With r2SCAN meta-GGA, we obtain for AlCuTeSe in Cc, monoclinic a static relative permittivity of 10.
Calculations on MoTiCa2O6 in P-1, triclinic with r²SCAN+U and HSE06 yield a static relative permittivity of 71.
Calculations on CsGeI3 in R3m with r²SCAN and r²SCAN+rVV10 yield a static relative permittivity of 17.
With r²SCAN and r²SCAN+rVV10, we obtain for HfIn3Y3Se8 in R-3m, rhombohedral a static relative permittivity of 26.
With r2SCAN meta-GGA, we obtain for GaRh2Ta2Sb in I-42d, tetragonal a static relative permittivity of 26.
Calculations on Sr2CaMoN4 in Pmn21 with r2SCAN meta-GGA yield a static relative permittivity of 11.
Calculations on PdMnO4 in C2/m, monoclinic with r²SCAN+U+rVV10 and HSE06 yield a static relative permittivity of 13.
With r²SCAN and r²SCAN+rVV10, we obtain for GaS in R3m, rhombohedral a static relative permittivity of 8. Experiment gives GaS (P63/mmc) a static permittivity of 8.63 (average over crystal directions).
With r2SCAN meta-GGA, we obtain for H-type La2Si2O7 a static relative permittivity of 14.
With r2SCAN meta-GGA, we obtain for Ga2ZnSiAs4 in I-42m, tetragonal a static relative permittivity of 13.
Calculations on MgCu2SiS4 in Pmn21, orthorhombic with r2SCAN meta-GGA yield a static relative permittivity of 8.
With r²SCAN and r²SCAN+rVV10, we obtain for Sr5BaTe6 in C2/m, monoclinic a static relative permittivity of 10.